{"formula": "Hf2ZrCN2", "sg": "#156", "case": "neutral vacancy on the hafnium sublattice (V_Hf) (next to 3 C and 3 N), 24-atom supercell", "xc": "DFT (PBE)", "density of states within about 0.4 eV of the Fermi energy [states/eV per atom]": 0.169}
{"formula": "Hg2Mg3S4Se", "sg": "#160", "case": "(11-20) slab, 6.2 Å thick", "xc": "PET-OMat-S (machine-learned potential)", "specific surface energy [J/m2]": 0.37}
{"formula": "Ga2AlAs2Sb", "sg": "Pmn21", "case": "(100) surface, 8.2 Å film", "xc": "DFT (PBEsol)", "E_vac − E_CBM [eV]": 4.13}
{"formula": "ScGa2AlO6", "sg": "#146", "xc": "MACE-MPA-0 (machine-learned potential)", "ΔHf [eV atom⁻¹]": -2.67}
{"formula": "HfSnGe2O8", "sg": "#82", "case": "neutral hydrogen at an interstitial site (H_i), pure-element reservoirs, 24-atom supercell", "xc": "DFT (PBE)", "formation enthalpy [eV]": 1.46}
{"formula": "SrSi2", "sg": "P4132", "xc": "AM05", "remark": "doubtful: it includes the strain energy of another functional's geometry", "ΔHf [eV atom⁻¹]": -0.45, "expt.": "SrSi2 (I41/amd): formation enthalpy -120.9 kJ/mol (298 K, Knudsen effusion mass spectrometry and weight loss)"}
{"formula": "Ni4AgCuSnSb", "sg": "#119", "xc": "DFT (LDA)", "mean atomic volume [A^3/atom]": 13.3}
{"formula": "cubic Laves phase ScIr2", "case": "platinum dopant on an iridium site (Pt_Ir), 25% Pt doping", "xc": "DFT (r2SCAN)", "density of states within about 0.4 eV of the Fermi energy [states/eV per atom]": 0.785}
{"formula": "LiMgN", "case": "slab model of the (101) surface, ca. 12 Å thick", "xc": "hybrid DFT (HSE06)", "computed lowest direct bandgap [eV]": 2.122}
{"formula": "BaCO3", "sg": "#62", "xc": "DFT (LDA)", "mean atomic volume [A^3/atom]": 14.5, "expt.": "volume 15.23 Å³/atom (diffraction)"}
{"formula": "BiSbSeTe2", "sg": "R3m", "xc": "DFT (LDA)", "remark": "doubtful: the gap is so narrow that the bands may be inverted", "electron effective mass [m_0]": 0.19}
{"formula": "FeScInS4", "sg": "#74", "xc": "MACE-MPA-0 (machine-learned potential)", "mean atomic volume [A^3/atom]": 21.3}